Within DFT-HSE06, spinel-type potassium cadmium cyanide is found to have a volume per atom of 24.8 Å3/atom. Experimentally, K2Cd(CN)4 (Fd-3m) has a volume of 24.06 Å³/atom (diffraction).
zircon erbium vanadate was studied in revPBE+D3, where its B<sub>0</sub> equals 138 GPa. Experimentally, ErVO4 (I41/amd) has a bulk modulus of 134 GPa (single crystal, single-crystal XRD in helium).
zircon-type lutetium(III) phosphate was studied in MS2, where its volume per atom equals 11.5 Å3/atom. In experiments on it, the volume is 11.40 Å³/atom (diffraction).
orthorhombic Eu1 Li1 P1 Se4 (space group #40) was studied in vdW-DF2, where its volume per atom equals 28.3 Å3/atom.
Within r²SCAN+rVV10, orthorhombic Bi2 Ga4 O9 (space group #55) is found to have a C33 of 226 GPa, a C44 of 69.4 GPa and a C66 of 78.8 GPa.
Within HSEsol, antifluorite dipotassium selenide is found to have a volume per atom of 36.7 Å3/atom. In experiments on it, the volume is 37.69 Å³/atom (diffraction).
Within r²SCAN+rVV10, monoclinic F6 Gd1 K3 (space group #14) is found to have a unit-cell edge length a of 6.287 angstrom, a lattice constant b of 6.586 angstrom, a c-axis lattice parameter of 10.712 angstrom and a lattice angle β of 123.81 deg. As measured, it has a = 6.376, b = 6.592 Å (single crystal, single-crystal X-ray diffraction, on the paper's own axes).
Mn3Ta2O8 (space group I41/a) was studied in r²SCANh, where its unit-cell edge length a equals 11.228 angstrom and its c-axis lattice parameter equals 9.787 angstrom. When it is measured, a = 11.273 Å (tetragonal anion-deficient fluorite-related, 300 K, powder neutron diffraction).
hafnium tin carbide MAX phase was studied in MS2, where its heat of formation equals -0.79 eV atom⁻¹.
Within an optimally tuned hybrid with spin-orbit coupling, orthorhombic Cs2 Hg1 Se2 (space group #55) (structure relaxed with r2SCAN+rVV10) is found to have a theoretical minimum direct energy gap of 3.84 eV. When it is measured, the band gap is 2.9 eV (powder, diffuse reflectance).
Within r²SCAN+rVV10, MAX-phase Ti<sub>2</sub>AlN is found to have a unit-cell edge length a of 2.970 angstrom and a c-axis lattice parameter of 13.601 angstrom. When it is measured, a = 2.989, c = 13.614 Å (powder).
D022 VNi<sub>3</sub> (space group #139) was studied in revTPSS, where its heat of formation equals -0.26 eV atom⁻¹.
Within HSEsol, rock-salt PbSe (space group Fm-3m) is found to have a volume per atom of 28.3 Å3/atom. Measurements on it find a volume of 28.71 Å³/atom (diffraction).
Within DFT (LDA), rock-salt europous oxide is found to have a heat of formation of -3.21 eV atom⁻¹. Experimentally, it has a formation enthalpy of -3.068 eV/atom (298 K).
Within DFT-PBE, tetragonal Sr<sub>2</sub>CuO<sub>2</sub>Cl<sub>2</sub> (SCOC) (space group #139) is found to have a volume per atom of 18.4 Å3/atom. When it is measured, the volume is 17.63 Å³/atom (diffraction).
Dy4GaSbS9 (space group Aea2) was studied in vdW-DF-cx, where its heat of formation equals -1.67 eV atom⁻¹.
Within PBE+D3, B2 LuIr is found to have an Ir spin moment of 0.00 Bohr magnetons.
Within PBE+D3, Heusler Ni<sub>2</sub>VSn is found to have a V spin moment of 0.93 Bohr magnetons.
Within HSE06+D3, cubic praseodymium dihydride is found to have a volume per atom of 13.6 Å3/atom. When it is measured, the volume is 13.99 Å³/atom (diffraction).
tetragonal YVO<sub>4</sub> (yttrium vanadate) (space group #141) (at the r²SCAN equilibrium geometry) was studied in DFT-PBEsol (remark: on the structure from r²SCAN), where its high-frequency relative permittivity equals 4.27.
Within DFT-PBE, tetragonal trizinc diphosphide is found to have a volume per atom of 18.8 Å3/atom. In experiments on Zn3P2 (P42/nmc), the volume is 18.59 Å³/atom (diffraction).
Within PBE+D3, hexagonal Ge3 Sc5 (space group #193) is found to have a heat of formation of -0.91 eV atom⁻¹.
Within r²SCAN+D4, 3C-SiC (space group F-43m) is found to have a static k value of 9.8. As measured, it has a static permittivity of 9.72 (cubic, 298 K, infrared).
tetragonal Cd1 Se4 Sn1 Tl2 (space group #121) was studied in MS2, where its unit-cell edge length a equals 8.068 angstrom and its c-axis lattice parameter equals 6.878 angstrom. Measurements on Cd1 Se4 Sn1 Tl2 (I-42m) find a = 8.049, c = 6.857 Å (polycrystal, powder X-ray diffraction).
3R-copper(I) ferrite was studied in r²SCAN+D3 (remark: the highest polar mode's), where its ν<sub>TO</sub>(Γ) equals 624 cm-1.
β-KBiSe<sub>2</sub> was studied in revTPSS, where its volume per atom equals 30.5 Å3/atom. In the lab, it shows a volume of 30.22 Å³/atom (298 K, diffraction).
Within revTPSS, GaCl3 (space group C2/m) is found to have a unit-cell edge length a of 13.745 angstrom, a lattice constant b of 8.161 angstrom, a c-axis lattice parameter of 8.141 angstrom and a lattice angle β of 129.94 deg.
Within an optimally tuned hybrid, cristobalite-like boron orthophosphate (at the r²SCAN equilibrium geometry) is found to have a theoretical minimum direct energy gap of 12.03 eV.
orthorhombic lanthanum gallium oxide (space group #62) was studied in DFT (LDA) (remark: of the electrons alone, at long wavelengths), where its index of refraction equals 2.24 and its linear birefringence equals 0.0361.
K3CdB5O10 (space group P21/c) (on the r2SCAN structure) was studied in G0W0 and the Bethe-Salpeter equation, for the lowest exciton, which may be dark or indirect, where its theoretical optical bandgap equals 5.98 eV.
tetragonal Pd1 Sn2 (space group #142) was studied in r²SCAN+rVV10, where its volume per atom equals 21.5 Å3/atom. In experiments on Pd1 Sn2 (I41/acd), the volume is 21.37 Å³/atom (diffraction).
monoclinic Ge1 P4 Rb4 S12 (space group #15) (structure relaxed with r2SCAN+rVV10) was studied in LC-ωPBE, where its theoretical band gap equals 8.16 eV. Experimentally, Ge1 P4 Rb4 S12 (monoclinic) has a band gap of 3.0 eV.